compound & space group & case & lab value & functional & V/N [Å³ per atom] \\
\hline
B$_2$C$_{17}$N$_5$ & Cm & - & - & r²SCAN+rVV10 & 8.7 \\
Al$_{15}$Ti$_8$IrO$_{40}$ & P1 & - & - & HSE06 & 10.2 \\
NbTcO$_6$ & P-42$_1$m & - & - & r²SCAN+rVV10 & 12.0 \\
PdCu$_3$Zn$_2$ & C2 & no spin & - & r²SCAN & 12.7 \\
Be$_3$ScN$_3$ & P6$_3$/mmc & - & - & r²SCAN & 8.1 \\
ZrOsB & Pmma & - & - & r²SCAN & 13.4 \\
ordered CsNaBiTe$_{0.5}$S$_{1.5}$ & Pc & - & - & r²SCAN+rVV10 & 34.9 \\
MoC & P2$_1$3 & - & - & r²SCAN & 10.4 \\
NaAlSiTeSe$_2$S & P1 & - & - & r²SCAN+rVV10 & 27.2 \\
GeF$_2$ & P2$_1$2$_1$2$_1$ & - & volume 16.73 Å³/atom (diffraction) & r²SCAN & 16.3 \\
Co$_{12}$Ni$_9$Te$_4$ & P4mm & - & - & r²SCAN & 13.6 \\
Mg$_{13}$TeS$_{12}$ & C2/m & - & - & r²SCAN & 18.3 \\
Pr$_8$CoV$_3$O$_{16}$(AsO$_4$)$_4$ & I-4 & - & - & r²SCAN & 13.0 \\
NaTiSiSb & P4/nmm & - & - & r²SCAN+rVV10 & 21.7 \\
Ge7As5 & C2/m & - & - & r²SCAN & 31.1 \\
GeS & P4$_2$/n & - & GeS (Pnma): volume 20.48 Å³/atom (diffraction) & r²SCAN+rVV10 & 21.9 \\